Calculations on CNNb2Ti2 [#6] with MS2 (remark: doubtful: it includes the strain energy of another functional's geometry) yield an E_f of -0.90 eV/atom.
Calculations on Ge2Mg3O7 [#36] with MACE-MPA-0 (machine-learned potential) yield a B0 of 166 GPa.
Calculations on AuPdGa2 [Fm-3m] with PBE yield a density of states within about 0.2 eV of the Fermi energy of 0.302 states/eV per atom and an average band velocity magnitude at EF of 9.125 10⁵ m/s.
Calculations on Al2CoRh [#123] with PBEsol yield a total magnetic moment per atom of 0.03 μB per atom.
Calculations on Ga4N3P [#215] with PBE yield an E_f of -0.25 eV/atom.
With PBEsol, we obtain for GeSi7 [#146] (-0.5% isotropic strain within the (0001) plane) a strain energy per atom of 0.541 meV atom⁻¹ and a mean in-plane stress σ∥ (positive = tensile) of -0.913 GPa.
Calculations on Al3As2P [#36] with HSE06 yield a calculated minimum direct band gap of 2.758 eV.
With MACE-MPA-0 (machine-learned potential), we obtain for CsSrClI2 [P4/mmm] a cell volume per atom of 48.2 Å³ per atom.
With PBEsol, we obtain for HfO6SiSn [#3] (at a pressure of 1.5 GPa) a cell volume per atom of 19.6 Å³ per atom.
With bond-order (force field), we obtain for Cd2SeTe [#156] (-3% strain along [1-100], no Poisson relaxation) a strain energy per atom of 5.190 meV atom⁻¹ and an axial stress under uniaxial loading (tensile positive) of -1.926 GPa.
With PBEsol+SOC, we obtain for Ag3In4 [#139] ([001] axis strained uniaxially by +1.5%) a density of states within about 0.2 eV of the Fermi energy of 0.365 states/eV per atom.
With r²SCAN+D3(BJ), we obtain for Ge2SbV [#156] (at a pressure of 4 GPa) a cell volume per atom of 21.0 Å³ per atom.
With LDA, we obtain for O3S3Ti2Y2 [#115] (at a pressure of 2.5 GPa) a total magnetic moment per atom of 0.00 μB per atom.
With LDA, we obtain for CuSn6Ti10 [#162] (+4.5% [1-100]/[11-20] shear strain) a density of states within about 0.4 eV of the Fermi energy of 0.965 states/eV per atom.
With PBEsol, we obtain for AgAlLi5Sn [#160] ([0001] axis strained uniaxially by -2.4%) a density of states within about 0.2 eV of the Fermi energy of 0.323 states/eV per atom, a strain energy per atom of 3.147 meV atom⁻¹ and an axial stress under uniaxial loading (tensile positive) of -2.405 GPa.
With PBE+U, we obtain for CaF9K3Ni2 [#123] a max. atomic spin moment ms of 1.850 μB.
With MACE-MPA-0 (machine-learned potential), we obtain for vacancy-ordered double perovskite Cs2MoCl6 [Fm-3m] a polycrystalline longitudinal sound velocity of 1.831 km/s, an aggregate shear-wave velocity VS of 1.059 km/s and a ΘD (elastic) of 107.1 K.
With PET-OMat-S (machine-learned potential), we obtain for CNb2Pb [#194] a lowest optical-branch frequency at the BZ center (negative for an imaginary mode) of 52.34 cm⁻¹.
Calculations on Ge2IrNiRu2 [#115] with SevenNet-l3i5 (machine-learned potential) yield an E_f of -0.15 eV/atom.
Calculations on Co2PdSi6 [P-3m1] with PW91 (remark: doubtful: it includes the strain energy of another functional's geometry) yield an E_f of -0.35 eV/atom.
With TPSS, we obtain for TiSi2-type titanium digermanide (remark: doubtful: it includes the strain energy of another functional's geometry) an E_f of -0.53 eV/atom.
With LDA, we obtain for antiperovskite ClNa3O (-1% isotropic strain within the (001) plane) a strain energy per atom of 1.259 meV atom⁻¹ and a mean in-plane stress σ∥ (positive = tensile) of -1.075 GPa.
When unstrained C (P63/mmc) is measured, the volume is 8.82 Å³/atom (diffraction). With rev-vdW-DF2, we obtain for graphite (carbon) [#194] (-1% isotropic strain within the (0001) plane) a cell volume per atom of 8.5 Å³ per atom.
Calculations on As2CdPb2 [#36] (+3% [100]/[001] shear strain) with PBE yield a mean distance to the closest neighbouring atom of 2.847 Å, a minimum first-shell coordination distance d_min of Pb of 2.981 Å and a first-shell Pb bond distance (max.) of 3.233 Å.